With MACE-MPA-0 (machine-learned potential), we obtain for Al<sub>4</sub>NbTa<sub>3</sub> in Pm (remark: without LO-TO splitting) a maximum zone-center phonon frequency (no LO-TO splitting) of 281 cm-1.

Calculations on Hg2SeTe in P3m1 with PBEsol (remark: without LO-TO splitting) yield a maximum zone-center phonon frequency (no LO-TO splitting) of 167 cm-1.

With PET-OMat-S (machine-learned potential), we obtain for stannite ZnCu<sub>2</sub>SiTe<sub>4</sub> (3 GPa) (remark: without LO-TO splitting) a maximum zone-center phonon frequency (no LO-TO splitting) of 361 cm-1.

With PBEsol, we obtain for Al<sub>5</sub>InAs<sub>3</sub>P<sub>3</sub> in P3m1 (biaxial ε<sub>∥</sub> = -1%, (0001) plane) (remark: without LO-TO splitting) a maximum zone-center phonon frequency (no LO-TO splitting) of 456 cm-1.

Calculations on Ga<sub>6</sub>P<sub>2</sub>As<sub>3</sub>Sb in P-4m2 (biaxial ε<sub>∥</sub> = +1%, (001) plane) with SevenNet-0 (machine-learned potential) (remark: without LO-TO splitting) yield a maximum zone-center phonon frequency (no LO-TO splitting) of 319 cm-1.

Calculations on ScRbTe<sub>2</sub> in P6<sub>3</sub>/mmc with LDA (remark: without LO-TO splitting) yield a maximum zone-center phonon frequency (no LO-TO splitting) of 249 cm-1.

Calculations on MoPAs in Cmc2<sub>1</sub> (biaxial ε<sub>∥</sub> = -1.5%, (001) plane) with r2SCAN (remark: without LO-TO splitting) yield a maximum zone-center phonon frequency (no LO-TO splitting) of 453 cm-1.

With PET-MAD-S 1.6 (machine-learned potential), we obtain for CsC<sub>2</sub>N<sub>2</sub>Br in R-3m (remark: without LO-TO splitting) a maximum zone-center phonon frequency (no LO-TO splitting) of 2170 cm-1.

With HSE06, we obtain for Y2SiAlC in P4/mmm (remark: without LO-TO splitting) a maximum zone-center phonon frequency (no LO-TO splitting) of 801 cm-1.

With PBEsol, we obtain for Ge<sub>2</sub>Si in I-4m2 (remark: without LO-TO splitting) a maximum zone-center phonon frequency (no LO-TO splitting) of 398 cm-1.

With SG4, we obtain for BaCa in Cmmm (remark: without LO-TO splitting) a maximum zone-center phonon frequency (no LO-TO splitting) of 121 cm-1.

With r²SCAN+D3(BJ)-ATM, we obtain for CdZnSSe in Cm (1.5 GPa) (remark: without LO-TO splitting) a maximum zone-center phonon frequency (no LO-TO splitting) of 313 cm-1.

With N12, we obtain for antifluorite Mg<sub>2</sub>Si (biaxial ε<sub>∥</sub> = +2%, (111) plane) (remark: without LO-TO splitting) a maximum zone-center phonon frequency (no LO-TO splitting) of 312 cm-1. Experiment gives unstrained Mg2Si (Fm-3m) a highest zone-centre phonon of 266.9 cm⁻¹ (300 K, infrared-active TO mode).

Calculations on MoCrLa<sub>2</sub>O<sub>8</sub> in C2 (uniaxially strained by +2% along [001]) with PBEsol (remark: without LO-TO splitting) yield a maximum zone-center phonon frequency (no LO-TO splitting) of 830 cm-1.

With AM05, we obtain for CdRb<sub>2</sub>F<sub>2</sub>Cl<sub>2</sub> in I4/mmm (3 GPa) (remark: without LO-TO splitting) a maximum zone-center phonon frequency (no LO-TO splitting) of 387 cm-1.

With r2SCAN, we obtain for VZn<sub>2</sub>N<sub>3</sub> in Cmc2<sub>1</sub> (remark: without LO-TO splitting) a maximum zone-center phonon frequency (no LO-TO splitting) of 835 cm-1.

With r2SCAN, we obtain for RuCuIn in P4/nmm (remark: without LO-TO splitting) a maximum zone-center phonon frequency (no LO-TO splitting) of 256 cm-1.

With PBEsol, we obtain for WNbSi4 in P4/nmm (remark: without LO-TO splitting) a maximum zone-center phonon frequency (no LO-TO splitting) of 426 cm-1.

Calculations on AgNO<sub>3</sub> in R-3c (under +3% shear between [0001] and [11-20]) with PBEsol (remark: without LO-TO splitting) yield a maximum zone-center phonon frequency (no LO-TO splitting) of 1297 cm-1.

Calculations on PtMo in Pmma (biaxial ε<sub>∥</sub> = -1.6%, (010) plane) with SevenNet-l3i5 (machine-learned potential) (remark: without LO-TO splitting) yield a maximum zone-center phonon frequency (no LO-TO splitting) of 200 cm-1.

With PBEsol, we obtain for WSe<sub>3</sub> in Pm-3m (biaxial ε<sub>∥</sub> = +2.4%, (001) plane) (remark: doubtful: the k-mesh, or the interpolation on it, may be too coarse; without LO-TO splitting) a maximum zone-center phonon frequency (no LO-TO splitting) of 254 cm-1.

Calculations on ScSb<sub>2</sub>Se<sub>2</sub>S<sub>2</sub>Br in C2/m (uniaxially strained by +2% along [010]) with rVV10 (remark: without LO-TO splitting) yield a maximum zone-center phonon frequency (no LO-TO splitting) of 271 cm-1.

With PBEsol, we obtain for Zn<sub>2</sub>Si<sub>2</sub>PAs<sub>3</sub> in C2 (biaxially strained by +3% in the (001) plane, cell otherwise fixed) (remark: without LO-TO splitting) a maximum zone-center phonon frequency (no LO-TO splitting) of 408 cm-1.

Calculations on D019 SnNi<sub>3</sub> (biaxial ε<sub>∥</sub> = +0.8%, (10-10) plane) with PBEsol (remark: without LO-TO splitting) yield a maximum zone-center phonon frequency (no LO-TO splitting) of 264 cm-1.

Calculations on InAgSc<sub>2</sub> in P4/mmm (1 GPa) with HSE06 (remark: doubtful; without LO-TO splitting) yield a maximum zone-center phonon frequency (no LO-TO splitting) of 225 cm-1.

With HSE12s, we obtain for CaPtAl in P-62m (remark: without LO-TO splitting) a maximum zone-center phonon frequency (no LO-TO splitting) of 338 cm-1.

Calculations on GaPV<sub>2</sub>O<sub>8</sub> in C2/m (constrained to the AlGaV<sub>2</sub>O<sub>8</sub> lattice) with SevenNet-l3i5 (machine-learned potential) (remark: without LO-TO splitting) yield a maximum zone-center phonon frequency (no LO-TO splitting) of 826 cm-1.

With HSE06+D3(BJ), we obtain for LiSO<sub>3</sub>F in C2/m (remark: without LO-TO splitting) a maximum zone-center phonon frequency (no LO-TO splitting) of 1370 cm-1.

With PBEsol, we obtain for LaAsO<sub>4</sub> in I4<sub>1</sub>/a (remark: without LO-TO splitting) a maximum zone-center phonon frequency (no LO-TO splitting) of 801 cm-1.

With SevenNet-0 (machine-learned potential), we obtain for Zn<sub>2</sub>CdMgO<sub>4</sub> in Cmmm (remark: without LO-TO splitting) a maximum zone-center phonon frequency (no LO-TO splitting) of 528 cm-1.

With r2SCAN, we obtain for SnSi<sub>7</sub> in Amm2 (remark: without LO-TO splitting) a maximum zone-center phonon frequency (no LO-TO splitting) of 494 cm-1.

With r2SCAN, we obtain for PdKCsC<sub>2</sub> in P3m1 (remark: without LO-TO splitting) a maximum zone-center phonon frequency (no LO-TO splitting) of 1862 cm-1.